crystal  space group  system  functional  remark  result  experimental value
Y2Ni8GaAl  Cmmm  under biaxial strain of -0.5% in the (010) plane  PBE  -  density of states within about 0.4 eV of the Fermi energy 0.664 states/eV per atom  -
NiSe2  Pa-3  +3% biaxial strain in the (111) plane  r²SCAN  -  density of states within about 0.4 eV of the Fermi energy 0.631 states/eV per atom  -
W2CoPtP2  Pmn21  under biaxial strain of -0.5% in the (001) plane  revPBE  -  density of states within about 0.4 eV of the Fermi energy 0.611 states/eV per atom  -
Ca2In  Pnma  -1% biaxial strain in the (001) plane  PBE+D3(BJ)  -  density of states within about 0.4 eV of the Fermi energy 0.776 states/eV per atom  -
SrCaNi5Zn5  Cmm2  -  PBEsol  -  density of states within about 0.4 eV of the Fermi energy 0.590 states/eV per atom  -
C14 Laves phase TiFe2  P63/mmc  -  PBEsol  -  density of states within about 0.4 eV of the Fermi energy 1.301 states/eV per atom; spin polarization near EF -10.07 %; maximum local spin moment 0.877 μB  ordered moment 1.4 μB (for Fe, the largest, on the 6h site, at 4 K)
Ti7NbC4  R3m  -  PBEsol  -  density of states within about 0.4 eV of the Fermi energy 0.567 states/eV per atom  -
Chevrel-phase NaMo6Se8  -  at p = 2 GPa  GFN1-xTB (tight binding)  -  density of states within about 0.4 eV of the Fermi energy 0.841 states/eV per atom  -
Li4NbCu3O8  C2/m  +3% biaxial strain in the (001) plane  PBEsol  doubtful  density of states within about 0.4 eV of the Fermi energy 0.307 states/eV per atom; maximum local spin moment 0.738 μB; strain energy Es 11.30 meV atom⁻¹  -
W2Sn2S6TeSe  P3m1  -  TPSS  -  density of states within about 0.4 eV of the Fermi energy 0.312 states/eV per atom  -
WMoSe2Te2  Pm  uniaxial strain ε = -2% along [100]  rev-vdW-DF2  -  density of states within about 0.4 eV of the Fermi energy 0.292 states/eV per atom; strain energy Es 4.556 meV atom⁻¹; tension-positive uniaxial stress -3.077 GPa  -
TiMoN2  P-6  -  optB88-vdW  -  density of states within about 0.4 eV of the Fermi energy 0.187 states/eV per atom  -
HfZr4WN6  Pm  -  LDA  -  density of states within about 0.4 eV of the Fermi energy 0.340 states/eV per atom  -
TiCoNi2Si8  Cmmm  -  PBE  -  density of states within about 0.4 eV of the Fermi energy 0.373 states/eV per atom  -
W6PtAl  P-4m2  -  PBEsol  -  density of states within about 0.4 eV of the Fermi energy 0.651 states/eV per atom  -
Hf2TiNbO8  Cm  -  PBEsol  doubtful  density of states within about 0.4 eV of the Fermi energy 0.311 states/eV per atom; spin polarization near EF 30.02 %  -